{"formula": "AgIn2AsS2", "sg": "I-4m2", "case": "at 4 GPa", "xc": "DFT-PBEsol", "remark": "without LO-TO splitting", "top optical phonon [cm-1]": 312}
{"formula": "Ge7C3", "sg": "Imm2", "xc": "DFT-PBEsol", "remark": "without LO-TO splitting", "top optical phonon [cm-1]": 597}
{"formula": "TiMo5", "sg": "Cmmm", "case": "on the lattice of VMo5", "xc": "DFT-HSE06", "remark": "without LO-TO splitting", "top optical phonon [cm-1]": 313}
{"formula": "MgAgZn2", "sg": "I-4m2", "xc": "DFT-PBEsol", "remark": "without LO-TO splitting", "top optical phonon [cm-1]": 260}
{"formula": "CdZn3O4", "sg": "P-4m2", "xc": "DFT-PBEsol", "remark": "without LO-TO splitting", "top optical phonon [cm-1]": 521}
{"formula": "rhombohedral Mo3CrZrTa", "sg": "R3m", "case": "fixed HfZrCrMo3 cell", "xc": "DFT-HSE06", "remark": "without LO-TO splitting", "top optical phonon [cm-1]": 335}
{"formula": "AgInSe2", "sg": "R-3m", "case": "-1.5% uniaxial strain along [1-100]", "xc": "PET-OMAD-S (machine-learned potential)", "remark": "without LO-TO splitting", "top optical phonon [cm-1]": 161, "experiment": "unstrained AgInSe2 (I-42d): highest zone-centre phonon 219 cm⁻¹ (single crystal, polarised far-infrared reflectivity at room temperature)"}
{"formula": "hexagonal Ag3Ni2La", "sg": "P6/mmm", "xc": "DFT-HSE06", "remark": "without LO-TO splitting", "top optical phonon [cm-1]": 253}
{"formula": "PtCu5", "sg": "P-62m", "xc": "PET-OMat-S (machine-learned potential)", "remark": "without LO-TO splitting", "top optical phonon [cm-1]": 230}
{"formula": "gamma-CsPbI3", "sg": "Pnma", "case": "-2.4% uniaxial strain along [100]", "xc": "CHGNet 0.3.0+D3(BJ) (machine-learned potential)", "remark": "without LO-TO splitting", "top optical phonon [cm-1]": 92}
{"formula": "trigonal ZrLaSbO6", "sg": "P312", "xc": "MACE-MPA-0 (machine-learned potential)", "remark": "without LO-TO splitting", "top optical phonon [cm-1]": 626}
{"formula": "tetragonal Pb3Si11", "sg": "I-4m2", "xc": "DFT-PBEsol", "remark": "without LO-TO splitting", "top optical phonon [cm-1]": 464}